Task: estimate the rVV10 result for InAsS3 (No. 36).
Answer: calculated band gap 0.95 eV

Q: What does DFT-LDA give for YCo2Ge2 (No. 139) (+1.5% biaxial strain in the (001) plane)?
A: The calculated band gap is 0.00 eV.

Task: estimate the r2SCAN+SOC result for ZnAu2Al (P4/mmm) (on the lattice of MgAu2Al).
Answer: calculated band gap 0.00 eV

Task: estimate the rev-vdW-DF2 result for stannite Cu2HgSnTe4.
Answer: calculated band gap 0.00 eV

Task: estimate the HSE result for AgBC4N4 (P-43m) (-1% uniaxial strain along [001]).
Answer: calculated band gap 5.96 eV

Q: What does HSE give for Na3MoO3F3 (R3)?
A: The calculated band gap is 5.59 eV.

Task: estimate the HSE result for ordered Ba2Si0.5Ge0.5Te2Se2 (No. 6).
Answer: calculated band gap 1.66 eV

Q: What does HSE give for CdHgSeTe (P3m1)?
A: The calculated band gap is 0.22 eV.

Task: estimate the HSE result for ordered Mg0.4Cd0.6Se0.6Te0.4 (No. 160).
Answer: calculated band gap 1.24 eV

Q: What does HSEsol give for Zr2WN (No. 194)?
A: The calculated band gap is 0.00 eV.

Task: estimate the r2SCANh result for Hf3SeS4Te (P1).
Answer: calculated band gap 1.42 eV

Task: estimate the HSE03 result for full-Heusler ScPd2Sn (+3% uniaxial strain along [001], other dimensions held).
Answer: calculated band gap 0.00 eV
As measured, unstrained ScPd2Sn (BiF3 type, Fm-3m) has a band gap of 0 eV (a metal, no gap).

Q: What does evGW0@r2SCAN give for BeCd3S2Se2 (R3m) (+1% biaxial strain in the (10-10) plane)?
A: The calculated band gap is 1.88 eV.

Q: What does r²SCAN give for Ta3Rh5 (No. 65) (+0.8% biaxial strain in the (001) plane)?
A: The calculated band gap is 0.00 eV.

Task: estimate the AM05 result for Nb3N5 (No. 63).
Answer: calculated band gap 0.64 eV

Task: estimate the HSE result for platinum(II) sulfide (No. 160).
Answer: calculated band gap 0.00 eV
In the lab, PtS (P42/mmc) shows an optical gap of 1.4 eV (at an unstated temperature, by diffuse reflectance).

Q: What does B3PW91 give for ordered Cs0.5K0.5SbO2 (No. 5)?
A: The calculated band gap is 3.65 eV.

Task: estimate the optB86b-vdW result for GaBiSe2 (No. 12).
Answer: calculated band gap 0.00 eV

Task: estimate the Hartree-Fock+SOC result for AgLiHgSiS4 (No. 82) (on the lattice of AgLiHgSiSe4).
Answer: calculated band gap 7.77 eV

Q: What does HSE give for K2HfCl2I4 (No. 12) (-1.2% uniaxial strain along [001])?
A: The calculated band gap is 3.00 eV.

Task: estimate the SCAN+rVV10 result for niobium ditelluride (No. 194).
Answer: calculated band gap 0.00 eV
Measurements on NbTe2 (C2/m) find a band gap of 0 eV (a metal, no gap).

Q: What does HISS+SOC give for In3Au6BiSb2 (P1)?
A: The calculated band gap is 0.00 eV.

Q: What does mTASK give for CdSn4O5 (No. 119) (on the lattice of CdZn4O5)?
A: The calculated band gap is 0.00 eV.

Task: estimate the CAM-B3LYP result for BaCa3O4 (P63/mmc).
Answer: calculated band gap 6.57 eV

Q: What does r2SCAN+D3(BJ)-ATM give for Rh2Cu3 (No. 139) (at 4 GPa)?
A: The calculated band gap is 0.00 eV.

Task: estimate the SCAN result for ordered Sc0.25Ga0.25Al0.5N (No. 156) (-1.5% uniaxial strain along [0001], other dimensions held).
Answer: calculated band gap 3.35 eV

Task: estimate the HISS result for Sc2GeSe (No. 166).
Answer: calculated band gap 0.00 eV

Task: estimate the rSCAN result for ordered Mg0.5Zn0.5Te (No. 115) (-2.4% uniaxial strain along [001]).
Answer: calculated band gap 1.99 eV

Task: estimate the HSE result for ordered In0.25Ga0.75As0.5Sb0.25P0.25 (No. 6).
Answer: calculated band gap 0.21 eV

Q: What does vdW-DF-cx give for Zr6Mn2FeRh3 (No. 65)?
A: The calculated band gap is 0.00 eV.

Task: estimate the SCAN+rVV10 result for tetragonal yttrium disilicide (+1.5% biaxial strain in the (110) plane).
Answer: calculated band gap 0.00 eV
In the lab, unstrained YSi2 (phase not stated) shows a band gap of 0 eV (metallic, no gap).

Task: estimate the GGA-PBEsol result for delafossite silver indium oxide (-0.8% biaxial strain in the (11-20) plane).
Answer: calculated band gap 0.28 eV
Experimentally, unstrained AgInO2 (R-3m) has a band gap of 2.0 eV.